First-principles data

| crystal | symmetry | system | functional | remark | result | expt. |
|---|---|---|---|---|---|---|
| MgAuSb | F-43m | - | r2SCAN+rVV10 | - | net spin moment 0.00 Bohr magnetons per atom | - |
| Sc2Mg3Ti2B12N | R3m | - | r2SCAN | - | bulk modulus B 188 GPa | - |
| GaSiCN | R3m | temperature: 300, mass of: Si, mass: 72.6 | Boltzmann equation in r2SCAN, with Si's mass set to 72.6 | - | directionally averaged κL at room temperature from the r2SCAN phonon BTE with one element's mass altered 190.21 W/(m·K); lattice thermal conductivity along the most conductive direction at room temperature (BTE, r2SCAN, atomic mass of one element changed) 199.35 W/(m·K); lowest directional κL at room temperature (r2SCAN, phonon BTE, mass of one element altered) 171.95 W/(m·K); ratio of maximum to minimum directional lattice thermal conductivity at room temperature from the Boltzmann transport equation with r2SCAN and an altered atomic mass for one element 1.16; κ_lat (avg., isotopically pure, 300 K, r2SCAN-BTE, mass of one element modified) 254.79 W/(m·K); mean phonon Γ/ω at room temperature (r2SCAN BTE, atomic mass of one species altered) 0.20 % | - |
| Cd4TeSe3 | Pmm2 | - | r2SCAN+rVV10 | - | mean atomic volume 29.8 Å³/atom | - |
| ScW2C3(0001) | P6_3/mmc | - | r2SCAN | - | work function Φ 2.95 eV | - |
| Hf4AsN4Br2 | R3m | - | r2SCAN+D4 | - | mean atomic volume 16.9 Å³/atom | - |
| NiIrBe3 | I4mm | - | r2SCAN | - | r2SCAN resistivity of a square wire of width 8 nm at room temperature 20.0 μΩ·cm | - |
| Ti3Ta6O14 | P-1 | - | r2SCAN+U | the magnetic order is undecided | net spin moment 0.04 Bohr magnetons per atom | - |
| LuGaO3(21-30) | P6_3/mmc | - | r2SCAN | - | surface energy 1.27 J m⁻² | - |
| TiNb(011) | Cmmm | - | r2SCAN | - | work function Φ 3.43 eV | - |
| ZrRuOsSi | P4/nmm | temperature: 300, bands: hse06, carriers: holes, doping: 19 | AMSET without the carriers' screening of phonons (r2SCAN's bands fitted to HSE06's, with spin-orbit coupling) | - | μp at room temperature from AMSET 904 cm2/V·s; AMSET hole mobility along the second-best axis at room temperature 1072 cm2/V·s; fraction of hole scattering due to polar phonons in the pure crystal at room temperature 93 %; polar optical phonon scattering rate of holes in the pure crystal at room temperature 9.7 per ps; AMSET carrier mobility at a p-type doping level of 10¹⁹ cm⁻³ and T = 300 K 514 cm2/V·s; AMSET-predicted p-type electrical conductivity at a carrier density of 10¹⁹ cm⁻³ and T = 300 K 823 S/cm | - |
| LiFe2GaRh2O8 | P2_12_12_1 | - | Boltzmann equation in r2SCAN+U | - | off-diagonal share of the phonon thermal conductivity at room temperature in an r2SCAN+U BTE calculation 2.51 %; average phonon linewidth-to-frequency ratio at room temperature from the Boltzmann transport equation with r2SCAN+U 1.30 % | - |
| Y2S3 | P63/m | (21-30) surface | r2SCAN | - | surface energy 0.60 J m⁻² | - |
| Na3Ti4O8 | R-3m | double counting: following, bands: r2scan, kelvin: 600, wavelength: 633 | r2SCAN+DMFT at 600 K with no U on the anions, paramagnetic, from the conductivity under 0.5 eV | - | DMFT plasma frequency from the optical conductivity below 0.5 eV 2.38 eV | - |
| HfTaZnGa4Si | Pmm2 | spin-orbit: if heavy | the Boltzmann equation for a metal (on r2SCAN's electron-phonon coupling, with PBEsol's spin-orbit correction) | - | ρph(300 K) 15.71 μΩ·cm; minimum over directions of the phonon-limited resistivity ρ at room temperature (r2SCAN, with SOC correction if any) 10.53 μΩ·cm; ratio of worst-direction to best-direction resistivity in r2SCAN, after any SOC correction 3.89; electron λ_mfp (300 K, r2SCAN, any SOC correction applied) 21.1 nm; τ_Drude (300 K, r2SCAN, SOC-corrected where applicable) 28.3 fs; ρ(300 K) for 8 nm × 8 nm wire (r2SCAN, SOC-corrected where applicable) 36.4 μΩ·cm | - |
| K5CuO2(O2) | Cc | - | r2SCAN+U | - | mass per unit volume 2.50 g/cm³ | - |
| 2H-barium nickelate | - | - | HSE06 | - | calculated direct band gap 3.35 eV; mass per unit volume 6.15 g/cm³; decomposition energy (negative if stable) -10 meV atom⁻¹ | - |
| Ba2PtTe | Fm-3m | temperature: 600, bands: hse06, carriers: electrons, doping: 19 | AMSET without the carriers' screening of phonons (r2SCAN's bands fitted to HSE06's, with spin-orbit coupling) | - | thermoelectric power from AMSET for 10¹⁹ electrons/cm³ at 600 K -368 μV/K; n-type PF_max at 600 K calculated with AMSET 22.9 μW/(cm K²); maximum n-type power factor along the best axis at 600 K (AMSET) 22.9 μW/(cm K²); AMSET n-type PF_best/PF_worst at 600 K and the optimal doping for the best axis 1.0; peak n-type ZT at 600 K with an assumed lattice thermal conductivity 0.82 | - |
| WSiC2(20-23) | P6_3mc | - | r2SCAN | - | surface energy 2.54 J m⁻² | - |
| BiAsO3 | P4_1 | temperature: 300 | Boltzmann equation in PET-MAD, on a structure that the potential relaxed and DFT didn't | - | average phonon thermal conductivity at room temperature from Boltzmann transport with an ML potential 1.15 W/(m·K); κL along the highest-κL direction (BTE, MLIP, 300 K) 1.17 W/(m·K); lowest principal lattice thermal conductivity (LTC) at room temperature from a phonon BTE calculation with a machine learning potential (MLP) 1.12 W/(m·K); highest-to-lowest directional ratio of lattice thermal conductivity κl at room temperature obtained by solving the BTE with a machine learning potential (MLP) 1.04; average lattice thermal conductivity without isotope scattering at room temperature from the Boltzmann transport equation with a machine-learned interatomic potential 1.15 W/(m·K); mean relative phonon linewidth at room temperature (BTE, machine-learning potential) 5.02 % | - |
| K3Li2AlGe2S8 | P1 | - | r2SCAN | - | net spin moment 0.00 Bohr magnetons per atom | - |
| CrO2 | Pbca | - | r2SCAN+U | - | maximum local magnetic moment 1.89 μB; saturation magnetization 0.79 T; magnitude of the spin polarisation P at the Fermi energy 100 %; FM stabilisation energy against the most favourable competing order 77 meV per magnetic atom | CrO2 (P42/mnm): saturation magnetisation 0.62 T (293 K) |
| Sc4TiN5 | I4/m | spin-orbit: if heavy | r2SCAN | - | ρ(300 K) for 8 nm × 8 nm wire (r2SCAN, SOC-corrected where applicable) 39.2 μΩ·cm | - |
| Li3Al | Pm-3m | - | r2SCAN | - | heat of formation -0.03 eV per atom | - |
| α-PbO2-type germanium dioxide | Pbcn | - | HSE06 | - | ε_inf 3.93; frequency of the softest optical mode at the Brillouin-zone center 200 1/cm; ω_max(Γ) with LO–TO splitting 834 1/cm | GeO2 (P42/mnm): electronic permittivity 4.4 (along c) |
| Cs2CdGeTe4(211) | I-42m | - | r2SCAN+rVV10 | - | surface energy 0.32 J m⁻² | - |
| NiCu3Ga4Al4 | P-43m | wavelength: 633, thickness: 10 | PBEsol, for the best-conducting or the mean polarisation | above a zero of ε1 at 1.95 eV that is too damped to count | lowest plasmon energy for the most conductive or the average polarisation 15.43 eV | - |
| ScSbTe3 | Pnma | - | phonons at Γ and the response to a field (r2SCAN+rVV10) | - | static dielectric constant used in AMSET 26.7; effective polar-mode energy Epo 13 meV | - |
| V2Cr2SiB6 | Cmmm | - | r2SCAN with the coupling to phonons | - | linear specific heat coefficient at the r2SCAN level 12.47 mJ/(mol K²) | - |
| NdCr(BO3)2(10-14) | R-3 | - | r2SCAN | 4f levels left out | ionisation energy 5.41 eV | - |
| ZnB2S4 | I-4 | temperature: 300 | r2SCAN | - | lattice thermal conductivity along the most conductive direction at room temperature (BTE, r2SCAN) 18.67 W/(m·K); isotope-pure κph at room temperature, averaged over directions (BTE, r2SCAN) 18.32 W/(m·K); τ_4ph⁻¹/τ_tot⁻¹ for heat-carrying modes (r2SCAN-BTE, T = 300 K) 3.1 %; mean free path above which phonons carry half of the heat at room temperature (Boltzmann transport, r²SCAN) 181.6 nm; lattice contribution to the thermal conductivity along a at room temperature (Boltzmann transport, r2SCAN functional) 16.99 W/(m·K); phonon thermal conductivity along b at room temperature from r²SCAN Boltzmann transport calculations 16.99 W/(m·K) | - |
| Co2Pd3 | R-3m | (01-15) surface | r2SCAN | - | surface energy 1.44 J m⁻² | - |